Relaxed structures from a DFT study of N on Se's site in As2Se3 (P21/c)

They can include metastable forms and reference structures, such as a clean host or a free molecule. Learned potentials proposed many of the starting structures, and made any amorphous part.

A periodic cell (As24NSe35, charge +3), relaxed in r2SCAN+rVV10:
60
Lattice="0 9.9959 0 0.1042 0 12.0943 12.9675 0 0.0064" pbc="T T T"
As 8.065 6.827 0.094
As 12.456 6.817 0.115
Se 8.738 8.843 1.199
Se 0.197 8.779 1.336
Se 4.12 8.906 1.343
Se 1.793 2.323 1.539
Se 10.549 1.968 1.56
Se 6.128 2.093 1.583
Se 10.867 5.928 1.745
Se 6.468 5.969 1.738
Se 2.371 5.776 1.782
As 1.847 7.876 2.826
As 5.989 8.05 2.811
As 10.248 7.973 2.864
As 0.09 3.285 2.994
As 9.158 2.99 3.288
As 4.794 3.002 3.406
Se 1.717 5.107 4.158
Se 4.277 0.771 4.264
Se 8.615 0.88 4.304
N 1.081 6.818 4.396
Se 0.547 1.482 4.515
Se 8.816 6.901 4.528
Se 4.734 6.933 4.564
Se 10.754 3.837 4.919
Se 6.413 3.758 4.996
As 1.808 7.834 5.92
As 7.118 1.71 6.018
As 11.559 1.842 5.985
As 6.17 8.149 6.133
As 10.246 8.095 6.141
As 3.018 0.971 6.292
Se 2.384 5.904 7.176
Se 6.684 6.125 7.289
Se 10.734 6.078 7.336
Se 4.003 2.762 7.452
Se 0.159 8.8 7.492
Se 8.481 2.952 7.627
Se 12.789 3.014 7.694
Se 4.552 9.045 7.804
Se 8.775 9.1 7.843
As 3.905 6.904 8.778
As 12.481 6.875 8.818
As 8.235 7.01 8.926
As 2.604 1.914 9.349
As 7.063 1.964 9.338
As 11.312 1.965 9.338
Se 2.148 4.118 10.188
Se 6.432 4.07 10.335
Se 10.728 4.086 10.333
Se 2.545 8.043 10.474
Se 6.738 8.085 10.631
Se 11.242 8.069 10.568
Se 4.224 1.192 10.997
Se 8.62 1.177 11.006
Se 12.92 1.212 11.005
As 0.542 3.355 11.874
As 4.851 3.272 12.014
As 4.154 7.046 11.995
As 9.245 3.233 12.066

A periodic cell (As24NSe35, charge +2, atomic moments summing to 0.7 μB), relaxed in r2SCAN+rVV10 with forces of up to 0.13 eV/Å left:
60
Lattice="0 9.9959 0 0.1042 0 12.0943 12.9675 0 0.0064" pbc="T T T"
As 8.087 6.841 0.064
As 12.457 6.812 0.144
Se 8.756 8.846 1.198
Se 4.285 8.899 1.272
Se 0.172 8.734 1.427
Se 10.531 1.985 1.548
Se 1.799 2.318 1.533
Se 6.096 2.131 1.582
Se 2.436 5.795 1.648
Se 10.842 5.878 1.736
Se 6.51 5.954 1.708
As 6.03 8.042 2.781
As 1.871 7.762 2.865
As 10.244 7.924 2.855
As 0.144 3.39 3.011
As 9.142 2.988 3.277
As 4.75 3.022 3.413
Se 4.264 0.764 4.236
Se 8.607 0.873 4.29
N 1.119 6.758 4.418
Se 0.559 1.529 4.494
Se 1.534 4.945 4.515
Se 4.743 6.915 4.532
Se 8.815 6.863 4.529
Se 10.735 3.833 4.909
Se 6.394 3.761 5.003
As 1.819 7.825 5.908
As 7.107 1.703 6.007
As 11.567 1.842 5.965
As 6.17 8.134 6.089
As 10.276 8.067 6.11
As 3.032 0.929 6.288
Se 2.489 5.965 7.23
Se 6.67 6.149 7.298
Se 10.805 6.065 7.304
Se 3.962 2.772 7.422
Se 0.176 8.813 7.488
Se 8.475 2.95 7.613
Se 12.775 3.017 7.693
Se 4.602 9.135 7.781
Se 8.816 9.095 7.802
As 12.522 6.881 8.81
As 8.239 7.041 8.929
As 3.91 7.053 8.86
As 2.586 1.932 9.329
As 7.043 1.974 9.327
As 11.3 1.961 9.341
Se 2.094 4.125 10.169
Se 6.429 4.095 10.304
Se 10.717 4.09 10.322
Se 2.457 8.073 10.513
Se 6.804 8.128 10.599
Se 11.275 8.064 10.565
Se 4.2 1.213 10.987
Se 8.587 1.195 11.015
Se 12.896 1.203 11.023
As 0.535 3.341 11.897
As 4.84 3.299 11.981
As 9.23 3.249 12.06
As 3.975 6.924 12.08
